## Ba4Ti4P7N [#121]
MACE-MPA-0 (machine-learned potential) results
mean atomic volume: 24.5 Å³/atom

## Rb3NbSe2Te2 [#42]
optB88-vdW results
mean atomic volume: 39.6 Å³/atom

## NbPt7 [Fmmm]
r²SCAN results
mean atomic volume: 15.5 Å³/atom

## Zn2SnSe4 [P-42m]
GGA-PBEsol results
mean atomic volume: 24.8 Å³/atom

## Ba2SrSb2 [#164]
GGA-PBEsol results
mean atomic volume: 41.0 Å³/atom

## MoWCrPdN [#47]
GGA-PBEsol results
mean atomic volume: 12.6 Å³/atom

## AgSeO3 [#2]
rev-vdW-DF2 results
mean atomic volume: 16.2 Å³/atom

## Cs2UO4 [#139]
r²SCAN+D3(BJ)-ATM results
mean atomic volume: 20.5 Å³/atom

## Cr2RhN [R3m]
GGA-PBEsol results
mean atomic volume: 10.2 Å³/atom

## CaPd2Sb [#62]
r²SCAN results
mean atomic volume: 21.1 Å³/atom

## 1T-HfS2 [#164]
PET-OMAD-S+D3(BJ) (machine-learned potential) results
mean atomic volume: 20.3 Å³/atom

## Ba2Sr2P2O [#139]
HSE06 results
mean atomic volume: 28.4 Å³/atom

## SrYCuSe3 [#11]
PET-OMat-S (machine-learned potential) results
mean atomic volume: 25.7 Å³/atom

## CoPt3 [P4/mmm]
GGA-PBEsol results
mean atomic volume: 14.0 Å³/atom
measured: CoPt3 (Pm-3m): volume = 14.06 Å³/atom (diffraction)

## ScGe3 [#63]
SevenNet-l3i5 (machine-learned potential) results
mean atomic volume: 18.8 Å³/atom

## ordered In0.25Al0.625Ga0.125Te0.25Se0.25S0.5 [#8]
rVV10 results
mean atomic volume: 26.5 Å³/atom

## Ba3Cd4Au4 [#71]
SevenNet-0 (machine-learned potential) results
mean atomic volume: 28.4 Å³/atom

## MnCu2Ni [#123]
GGA-PBEsol results
mean atomic volume: 11.6 Å³/atom

## Mg2CdSe3 [#9]
r²SCAN results
mean atomic volume: 27.1 Å³/atom

## BaAg2GeSeS3 [#8]
SevenNet-l3i5 (machine-learned potential) results
mean atomic volume: 25.3 Å³/atom

## Cd3ZnTe3Se [Cm]
GGA-PBEsol results
mean atomic volume: 30.7 Å³/atom

## Cs2Cd2SnTe4 [#12]
HSE06 results
mean atomic volume: 39.0 Å³/atom

## BaCF [#12]
r²SCAN results
mean atomic volume: 21.5 Å³/atom

## BaScAuTe3 [#63]
SevenNet-l3i5 (machine-learned potential) results
mean atomic volume: 31.3 Å³/atom

## Bi2SnO5 [Cmc21]
SevenNet-0+D3(BJ) (machine-learned potential) results
mean atomic volume: 15.7 Å³/atom

## ordered Hf2.5Zr0.5Ir2Cu [#12]
GGA-PBEsol results
remark: doubtful: it relaxed to a cell whose proportions differ from the given one's by over 8%
mean atomic volume: 16.9 Å³/atom

## Ti3MoZn2 [#65]
SevenNet-0 (machine-learned potential) results
mean atomic volume: 15.7 Å³/atom

## Sc3Hf2ZrIr6 [#65]
HSE06 results
mean atomic volume: 17.1 Å³/atom

## Pt4AgCu5 [#123]
r²SCAN results
mean atomic volume: 13.6 Å³/atom

## V2S3 [R-3c]
MACE-MPA-0 (machine-learned potential) results
mean atomic volume: 16.0 Å³/atom

## ordered Zr4PtIn1.5Ga1.5 [#139]
HSE06 results
mean atomic volume: 19.8 Å³/atom

## ordered TiS0.5SeTe0.5 [#6]
rev-vdW-DF2 results
mean atomic volume: 22.4 Å³/atom